| formula | space group | method | remark | volume per atom [Å^3/atom] | expt. |
|---|---|---|---|---|---|
| bismuth fluoride (BiF₃) | Cmcm | HSE06+D3 | doubtful: two programs disagree under rev-vdW-DF2 | 13.7 | BiF3 (Fm-3m): volume 12.09 Å³/atom (295 K, diffraction) |